According to GFN1-xTB (tight binding), NbWMo2S8 [Pmm2] (remark: doubtful: it relaxed to a cell whose proportions differ from the given one's by over 8%) has an atomic volume of 17 Å3/atom. In the lab, unstrained KCl (phase not stated) shows an electronic permittivity of 2.2 (at 5 K or lower). In the lab, unstrained KCl (sylvite) shows a refractive index of 1.4904 (at 589.3 nm, 291 K, relative to air). At the r2SCAN+D4 level, KCl (potassium chloride) [Fm-3m] (on the lattice of RbCl) shows an average high-frequency dielectric constant of 2.122, a directionally averaged long-wavelength refractive index of 1.457 and a birefringence (ne − no) of 0.000. According to AM05, CoPd2NiGe4 (cobalt palladium nickel germanide) [Pm] (+2% biaxial strain in the (001) plane) has a mean density of states in a window of roughly ±0.2 eV centred on EF of 0.344 states/eV per atom. According to DFT-PBEsol, Cu2ScAlO4 (copper scandium aluminum oxide) [P-3m1] has a second-order elastic constant C33 of 476.5 GPa and a second-order elastic constant C44 of 25.91 GPa. According to DFT-PBEsol, Ga6P5As [C222] (remark: doubtful) has a me* of 0.39 m_0. When SiO2 (amorphous, fused quartz) is measured, the density is 2200 kg/m³ (298 K). At the DFT (LDA) level, fluorite-type SiO2 [Fm-3m] shows a mass per unit volume of 4.323 g/cm3, a mean nearest-neighbour distance of 1.957 Å, a cell length a of 4.519 Å and a shortest Si–X distance (X any atom) of 1.957 Å. According to DFT-PBEsol, ordered Hf0.5Zr0.5SiO4 [I-4] (-2% uniaxial strain along [001]) has a cell length a of 4.752 Å, a c-axis lattice parameter of 10.23 Å, a mass per unit volume of 6.529 g/cm3, a mean nearest-neighbour distance of 1.739 Å, a shortest Si–X distance (X in the first shell) of 1.657 Å and a d_max from Si to its first coordination shell of 1.658 Å. According to DFT-PBEsol, InGa2PBi2 [P3m1] has a formation energy from the elements of 0.0 eV per atom. In the lab, Pd (Fm-3m) shows a volume of 14.75 Å³/atom (diffraction). According to DFT-PBEsol, Pd [Fm-3m] has an atomic volume of 15 Å3/atom. At the mBJ level, ScInGa2O6 (scandium indium gallium oxide) [R3] (-1.5% biaxial strain in the (0001) plane) shows a calculated smallest direct gap of 5.389 eV. Measurements on TiK2Cl6 (Fm-3m) find a volume of 26.08 Å³/atom (diffraction). At the DFT-PBEsol level, vacancy-ordered double perovskite TiK2Cl6 shows an atomic volume of 25 Å3/atom. According to PW91, Hf2TiCN2 [I4mm] (-1% biaxial strain in the (001) plane) has a mean density of states in a window of roughly ±0.2 eV centred on EF of 0.301 states/eV per atom.